We ran LAK on Fe5 S8 V1 [Pm] (at 10 GPa) and found that its N(E) within ~0.4 eV of EF is 0.505 states/eV per atom.
When V3GeO8 [Immm] is calculated with PBEsol, the N(E) within ~0.4 eV of EF is 0.455 states/eV per atom, the spin polarization P close to the Fermi level is 85.18 % and the maximum spin magnetic moment on a single atom is 1.156 μB.
We ran SCAN+rVV10 on B2 N3 Sc1 [P-6m2] and found that its N(E) within ~0.4 eV of EF is 0.388 states/eV per atom.
When La3 O7 V2 [I4/mmm] is calculated with PBEsol (remark: not the ground state), the N(E) within ~0.4 eV of EF is 0.534 states/eV per atom and the spin polarization P close to the Fermi level is 25.07 %.
We ran LDA on UB2C [R-3m] and found that its N(E) within ~0.4 eV of EF is 1.048 states/eV per atom, its spin polarization P close to the Fermi level is 18.11 % and its maximum spin magnetic moment on a single atom is 1.196 μB.
When Al5 Mo1 [R-3c] is calculated with PBEsol, the N(E) within ~0.4 eV of EF is 0.269 states/eV per atom and the energy relative to the P321 phase is 2.08 meV per atom.
When FeGa4Al [I4/mcm] (+3% uniaxial strain along [110]) is calculated with PBEsol, the N(E) within ~0.4 eV of EF is 0.602 states/eV per atom, the spin polarization P close to the Fermi level is -15.06 %, the maximum spin magnetic moment on a single atom is 0.459 μB, the strain energy is 4.709 meV per atom and the uniaxial stress (tension positive) is 3.335 GPa.
When TaNbNi2Si2 [Pmn21] is calculated with PBEsol, the N(E) within ~0.4 eV of EF is 0.586 states/eV per atom.
In the lab, Ga3 U1 (Pm-3m) shows an ordered moment of 0.74 μB (for U, neutron diffraction). We ran HSE06 on Ga3 U1 [Pm-3m] and found that its N(E) within ~0.4 eV of EF is 0.292 states/eV per atom and its maximum spin magnetic moment on a single atom is 2.314 μB.
We ran r2SCAN on CrPd6In [P4/mmm] and found that its N(E) within ~0.4 eV of EF is 0.816 states/eV per atom and its maximum spin magnetic moment on a single atom is 3.385 μB.
When Co3 Fe7 Ni3 Pd1 [P4mm] (+1.8% shear strain between [001] and [100]) is calculated with r2SCAN, the N(E) within ~0.4 eV of EF is 0.695 states/eV per atom, the spin polarization P close to the Fermi level is -59.74 % and the maximum spin magnetic moment on a single atom is 3.010 μB.
We ran HSE06 on Hg1 In4 Te3 [Pmmm] and found that its N(E) within ~0.4 eV of EF is 0.327 states/eV per atom.